Calculated properties

crystal  space group  case  theory  remark  volume [Å³ per atom]  measured
BaSrHfZrO6  Pmmm  -  GGA-PBEsol  -  14.2  -
Cs2AgSbI6  P4/mmm  -  PET-OMAD-S (machine-learned potential)  -  42.1  -
GaAlBi2  Pmc21  -  r²SCAN  -  32.1  -
In3GaO6  R-3  -  SevenNet-l3i5 (machine-learned potential)  -  12.4  -
Zn2SSe  P-4m2  +2% isotropic strain within the (001) plane  LDA  -  20.2  -
GeTeO4  Cmmm  -  GGA-PBEsol  -  11.9  -
Sn3N4 (tin nitride)  P31c  -  MACE-MPA-0 (machine-learned potential)  -  17.3  -
Cd5SeTe4  R3m  +1.6% isotropic strain within the (0001) plane  MACE-MPA-0 (machine-learned potential)  -  36.2  -
ZrNbMo2  P2/m  -  GGA-PBEsol  -  17.1  -
CuPt-ordered In2PAs  R3m  -  GFN1-xTB (tight binding)  -  27.2  -
In5Ga2PAs6  R3m  -  PET-OMAD-S (machine-learned potential)  -  26.3  -
Ge2Si3  Cm  at p = 1 GPa  GGA-PBE  -  21.5  -
ZrMoS4  P2/m  at p = 4 GPa  GFN1-xTB (tight binding)  doubtful: it relaxed to a cell whose proportions differ from the given one's by over 8%  18.4  -
MgMnO2  Cm  -  PET-OMat-S (machine-learned potential)  -  13.2  -
Cd4GeS3Te2  I4mm  -  MACE-MPA-0 (machine-learned potential)  -  25.4  -
PbMnI4  R-3m  -  PET-OMat-S+D3(BJ) (machine-learned potential)  -  36.4  -
BAsO4 (boron arsenate)  P21  at p = 15 GPa  PBEsol+D3(BJ)  -  9.5  BAsO4 (P3121) at ambient pressure: volume = 10.25 Å³/atom (diffraction)
Ga3PSb2  Imm2  -3.6% isotropic strain within the (010) plane  r²SCAN+rVV10  -  24.2  -
YSc3Ni4Sb4  P-43m  at p = 12 GPa  MACE-MPA-0 (machine-learned potential)  -  18.0  -
TaNb2N3  Amm2  uniaxially strained by +3% along [010]  GGA-PBEsol  -  10.8  -
HfTa2NbN4  Cmmm  at 6 GPa  GGA-PBE  -  10.8  -
ZrWMo  Imma  +1% biaxial strain in the (001) plane  EAM (force field)  -  18.6  -
Sr4AgCuO8  C2/m  -  MACE-MPA-0 (machine-learned potential)  -  14.3  -
PtNi6CuAl8  Pmmm  uniaxially strained by -1.5% along [001]  LDA  -  11.9  -